Calculated properties

| formula | space group | system | functional | result | measured |
|---|---|---|---|---|---|
| ZrVWC2 | R3m | - | PBEsol | density of states within about 0.2 eV of the Fermi level 0.331 states/eV per atom; shear modulus (Hill average) 140.9 GPa; Young's modulus (Hill average) 354.4 GPa; elastic constant C11 440.5 GPa; elastic constant C12 104.5 GPa; elastic constant C13 163.1 GPa | - |
| PtIn2 | Fm-3m | - | PBEsol | density of states within about 0.2 eV of the Fermi level 0.379 states/eV per atom; mean Fermi velocity 11.32 10⁵ m/s; shear modulus (Hill average) 30.82 GPa; Young's modulus (Hill average) 84.45 GPa; elastic constant C11 146.0 GPa; elastic constant C12 89.58 GPa | - |
| Cu3P | P63/mmc | - | r2SCAN+rVV10 | density of states within about 0.2 eV of the Fermi level 0.067 states/eV per atom | - |
| PdCuSn2 | P-3m1 | - | LDA | density of states within about 0.2 eV of the Fermi level 0.335 states/eV per atom; mean Fermi velocity 10.18 10⁵ m/s | - |
| hexagonal WC | P-6m2 | +2% biaxial strain in the (0001) plane | r²SCAN | density of states within about 0.2 eV of the Fermi level 0.145 states/eV per atom; Drude plasma energy (mean over directions) 3.142 eV; Drude plasma energy (in the basal plane) 3.334 eV; Drude plasma energy (along c) 2.718 eV; resistivity times mean free path, ρλ (mean over directions) 27.17 10⁻¹⁶ Ω m²; resistivity times mean free path, ρλ (in the basal plane) 23.94 10⁻¹⁶ Ω m² | - |
| Pt | - | - | r²SCAN | density of states within about 0.2 eV of the Fermi level 1.738 states/eV per atom; mean Fermi velocity 4.386 10⁵ m/s; shear modulus (Hill average) 51.76 GPa; Young's modulus (Hill average) 146.0 GPa; elastic constant C11 331.1 GPa; elastic constant C12 243.2 GPa | shear modulus = 63 GPa, Young's modulus = 170 GPa (fcc), C11 = 346.7 GPa (cubic, single crystal), C12 = 251 GPa (fcc) |
| C15 Al2Sr | - | - | LDA | density of states within about 0.2 eV of the Fermi level 0.508 states/eV per atom | - |
| IrAl2Nb | P4/mmm | - | PBE | density of states within about 0.2 eV of the Fermi level 0.560 states/eV per atom; mean Fermi velocity 4.790 10⁵ m/s | - |
| AlPd2Hf | Fm-3m | in the unit cell of HfCu2Al | r²SCAN | density of states within about 0.2 eV of the Fermi level 0.520 states/eV per atom; mean Fermi velocity 4.907 10⁵ m/s | - |
| Rh3Hf | Pm-3m | - | LDA | density of states within about 0.2 eV of the Fermi level 0.892 states/eV per atom; mean Fermi velocity 4.334 10⁵ m/s | - |
| TaN | P-62m | +3% shear strain between [11-20] and [1-100] | PW91 | density of states within about 0.2 eV of the Fermi level 0.097 states/eV per atom | - |
| L12 Al3Sc | - | - | LDA | density of states within about 0.2 eV of the Fermi level 0.295 states/eV per atom; mean Fermi velocity 7.798 10⁵ m/s | - |
| Al | Fm-3m | +1% uniaxial strain along [110], other dimensions held | revPBE | density of states within about 0.2 eV of the Fermi level 0.388 states/eV per atom; mean Fermi velocity 14.94 10⁵ m/s; Drude plasma energy (mean over directions) 12.44 eV; resistivity times mean free path, ρλ (mean over directions) 5.028 10⁻¹⁶ Ω m²; energy relative to the unstrained cell 0.981 meV/atom; uniaxial stress, positive in tension 1.599 GPa | unstrained Al (Fm-3m): plasma energy = 14.9 eV, product of resistivity and mean free path = 7.6 10⁻¹⁶ Ω m² (single crystal, by Fuchs' model, residual resistivity against thickness) |
| TaHfC2 | P4/nmm | - | LDA | density of states within about 0.2 eV of the Fermi level 0.232 states/eV per atom | - |
| AuLuGe | P63mc | (0001) biaxial strain, ε∥ = +4.5%, ε⊥ = 0 | PBEsol | density of states within about 0.2 eV of the Fermi level 0.169 states/eV per atom; Drude plasma energy (mean over directions) 1.768 eV; Drude plasma energy (in the basal plane) 1.957 eV; Drude plasma energy (along c) 1.310 eV; resistivity times mean free path, ρλ (mean over directions) 77.15 10⁻¹⁶ Ω m²; resistivity times mean free path, ρλ (in the basal plane) 65.37 10⁻¹⁶ Ω m² | - |
| ThCr2Si2-type Co2SrSi2 | - | in the unit cell of LaCo2Si2 | LDA | density of states within about 0.2 eV of the Fermi level 0.484 states/eV per atom | - |